DFT results

BaLiP in P-6m2 by WC => volume 24.8 Å³ per atom
FeMoTa2 in Fm-3m, (110) facet, slab thickness = 6.6 Å by LDA (remark: doubtful) => work function 4.87 eV
ordered Hf0.5Ti0.5NiGe2 in P4mm, neutral titanium self-interstitial (Ti_i), 32-atom supercell, referenced to the pure elements by HSE (remark: doubtful: it includes the strain energy of another functional's geometry) => formation energy 1.10 eV
Cd3Hg2Zn2S7 in R3m, P substituting for S (next to 3 Cd and 1 Hg), 14.3% P by r2SCAN+rVV10 (remark: doubtful) => net spin moment of the cell 0.347 μB, largest spin moment on one atom 0.193 μB
Hf3Rh2CuGaAl2 in Cm, neutral Hf vacancy (site 2 of 2), 27-atom cell, from the pure elements by GGA-PBEsol => formation energy 3.48 eV
Cd2Th in P6/mmm, indium incorporated on the cadmium sublattice (InCd), 16.7% In substitution by r²SCAN => lattice constant a 5.032 Å, lattice constant c 3.533 Å, mean distance from the doped site to its 3 nearest neighbours 2.928 Å, change in volume per atom 1.579 %
Ag2Cd6SrZn2 in Amm2 by PET-OMat-S (machine-learned potential) => volume 22.7 Å³ per atom
Mg3Ga in P-6m2, neutral Mg interstitial, 48-atom cell by HSE => density of states within about 0.4 eV of the Fermi level 0.339 states/eV per atom
GaOSc3 in Pm-3m, neutral gallium on the scandium site (GaSc), 40-atom host supercell by r²SCAN => mean outward shift of the defect site's first shell of neighbours 0.116 Å, largest shift of a host atom 0.132 Å
CIn2Ni6 in Fm-3m, neutral carbon-site vacancy (VC), 36-atom host supercell by r2SCAN+rVV10 => density of states within about 0.4 eV of the Fermi level 0.476 states/eV per atom
Fe3Ge in Fm-3m by MS1 => density of states within about 0.4 eV of the Fermi level 0.855 states/eV per atom, spin polarisation near the Fermi level -25.13 %, largest spin moment on one atom 2.454 μB [experiment: Fe3Ge (Pm-3m): ordered moment = 2.2 μB (for Fe, by magnetisation measurements)]
Cu3GeO4 in Pmn2_1 by PBEsol+DMFT => largest lasting moment of a d shell in the paramagnet 0.003 μB, largest instantaneous moment of a d shell 0.218 μB, mass enhancement of the quasiparticles 1.000
Ni2RhTe6 in P-31m, (10-10) facet, slab thickness = 5.8 Å by HSE (remark: doubtful: it includes the strain energy of another functional's geometry) => surface energy 0.71 J/m²
Ba2Mg4SbAsBi2 in Cm by HSE => density 5.155 g/cm³, mean distance to the nearest neighbour 2.946 Å, lattice constant a 18.20 Å, lattice constant b 4.755 Å, lattice constant c 8.229 Å, β of the conventional cell 116.8 °
As3Co3NiS5 in R3, neutral sulfur-site vacancy (VS) (site 2 of 3), 24-atom host supercell by r²SCAN => mean outward shift of the defect site's first shell of neighbours 0.108 Å, largest shift of a host atom 0.186 Å
Ta2PtPd4 in C2/m by r²SCAN => lattice constant a 9.013 Å, lattice constant b 3.786 Å, lattice constant c 6.389 Å, density 15.06 g/cm³, mean distance to the nearest neighbour 2.720 Å, β of the conventional cell 96.19 °
Mo2SSe2Te in C2/m by r2SCAN+D3(BJ) => hole mass (harmonic mean over directions) 1.122 m_e
rutile O2Ru, arsenic incorporated on the ruthenium sublattice (AsRu), 1 out of 8 by r2SCAN+D3(BJ)-ATM => substitution energy -0.02 eV
Ti2Mn2VFeAl2 in P-4m2 by GGA-PBEsol (remark: doubtful) => net magnetic moment 0.08 μB per atom
Sn3Ge2Si3 in P3m1, neutral Si-on-Sn antisite (site 2 of 3), 32-atom cell, from the pure elements by SevenNet-l3i5 (machine-learned potential) => formation energy -0.14 eV
Bi2GaHf6 in P-62m by vdW-DF3-opt2 => density of states within about 0.4 eV of the Fermi level 0.414 states/eV per atom
Mg2Pb4S3Se3 in P1, As substituting for S (site 2 of 3), 1 in 6 by r²SCAN => lattice constant a 4.100 Å, lattice constant b 7.094 Å, lattice constant c 11.09 Å, mean distance from the doped site to its 6 nearest neighbours 2.949 Å, change in volume per atom -0.010 %
BaMnWO6 in P312, (11-20) surface, 10.2 Å film by LDA+U (remark: doubtful: it includes the strain energy of another functional's geometry) => surface energy 1.15 J/m²
AgPd4 in Immm, (010) facet, slab thickness = 7.8 Å by GGA-PBEsol => calculated band gap 0.00 eV